Calculated properties

compound & space group & system & measured & theory & remark & result \\
\hline
SnMo3S6Te2 & P3m1, no. 156 & - & - & rev-vdW-DF2 & - & calculated band-gap energy 0.00 eV \\
PtV2Ge4 & R-3m, no. 166 & on the lattice of PtNi2Ge4 & - & r2SCAN & - & net spin moment 0.62 μB per atom \\
Mn5Rh & P4/mmm, no. 123 & - & - & optB86b-vdW & - & calculated band-gap energy 0.00 eV \\
Mn5Pb2Al & I4/mmm, no. 139 & - & - & r2SCAN & - & D(E) averaged from about 0.2 eV below to about 0.2 eV above E_F 0.484 states/eV per atom; spin polarization near the Fermi level -27.50 %; largest single-site spin moment (m_max) 3.943 Bohr magnetons \\
AgAu2CoIn2 & P3m1, no. 156 & - & - & TM & doubtful: it includes the strain energy of another functional's geometry & formation energy 0.05 eV/atom \\
Ga2Bi2S5 & P-3m1, no. 164 & - & - & HSE06 & doubtful & calculated band-gap energy 0.31 eV \\
PuNi5 & P6/mmm, no. 191 & +1% biaxial strain in the (0001) plane & - & mBEEF & - & D(E) averaged from about 0.2 eV below to about 0.2 eV above E_F 1.904 states/eV per atom; spin polarization near the Fermi level 47.19 %; largest single-site spin moment (m_max) 4.953 Bohr magnetons \\
B2 CoAl & Pm-3m, no. 221 & - & - & r2SCAN & without LO-TO splitting & top zone-centre optical mode 350 1/cm \\
Co2SeS & P-3m1, no. 164 & - & - & r2SCAN & - & crystal density 7.106 g/cm^3; mean NN distance 2.368 Å; lattice parameter along the a axis 3.409 Å; c-axis lattice parameter 21.26 Å; Co-site bond length averaged over the 6 nearest neighbours 2.375 Å \\
MoCoGe & Pnma, no. 62 & - & - & MACE-MPA-0 (machine-learned potential) & without LO-TO splitting & top zone-centre optical mode 263 1/cm \\
PbSrTi2O6 & P4/mmm, no. 123 & - & - & PBE0 & - & calculated E_g^dir 4.144 eV \\
MgCdZn2O4 & R3m, no. 160 & - & - & LDA+U & doubtful & average electronic part of the relative permittivity 4.843; mean long-wavelength refractive index 2.201 \\
C5H6N2O5 & P-1 & -2.4% biaxial strain in the (001) plane & - & r²SCAN+D3(BJ) & - & calculated E_g^dir 2.889 eV \\
BaVMnP2 & I-4m2, no. 119 & - & - & PET-OMat-S (machine-learned potential) & - & elastic stiffness coefficient c44 44.55 GPa; isotropic Poisson ratio (VRH) 0.210; longitudinal sound velocity v_l (polycrystalline) 4.643 km s⁻¹; transverse wave speed c_T in a polycrystalline solid 2.812 km s⁻¹; Debye temperature Θ_D from the average sound velocity 340.3 K \\
TaW4MoN6 & P-6m2, no. 187 & +3% biaxial strain in the (11-20) plane & - & r2SCAN & - & volume per atom 10.8 Å3/atom \\
Rb3SbSeTe3 & R3m, no. 160 & - & - & HSE06 & - & calculated band-gap energy 1.69 eV \\
SrGa2PtO6 & R-3 & - & - & LDA & - & volume per atom 13.2 Å3/atom \\
Ac2La4O8IBr & I4/mmm, no. 139 & - & - & PBEsol & - & conduction-band effective mass 0.45 m_0 \\
BaCa3O4 & Cmmm, no. 65 & - & - & HSE12s & - & calculated E_g^dir 4.624 eV \\
HgSnSeTe & P63mc, no. 186 & - & - & r²SCAN+rVV10 & - & crystal density 6.596 g/cm^3; mean NN distance 2.757 Å; lattice parameter along the a axis 4.266 Å; c-axis lattice parameter 16.80 Å; Hg-site bond length averaged over the 3 nearest neighbours 2.618 Å \\
C4H5NO4S & P-1, no. 2 & +1% biaxial strain in the (100) plane & unstrained C4H5NO4S (P-1): volume = 10.29 Å³/atom (150 K, diffraction) & PET-MAD-S 1.6+D3(BJ) (machine-learned potential) & - & volume per atom 10.0 Å3/atom \\
Sc5Ir6Al & Immm, no. 71 & - & - & N12 & - & D(E) averaged from about 0.4 eV below to about 0.4 eV above E_F 0.261 states/eV per atom \\
rock-salt ScP & Fm-3m, no. 225 & - & - & MACE-MPA-0 (machine-learned potential) & - & Hill-averaged shear modulus G_H 73.77 GPa; E_VRH 178.2 GPa; elastic stiffness coefficient c11 239.6 GPa; elastic stiffness coefficient c12 32.59 GPa; elastic stiffness coefficient c44 58.65 GPa; isotropic Poisson ratio (VRH) 0.208 \\
Cu3Ga2Sn & Amm2, no. 38 & - & - & BEEF-vdW & doubtful: it includes the strain energy of another functional's geometry & formation energy 0.09 eV/atom \\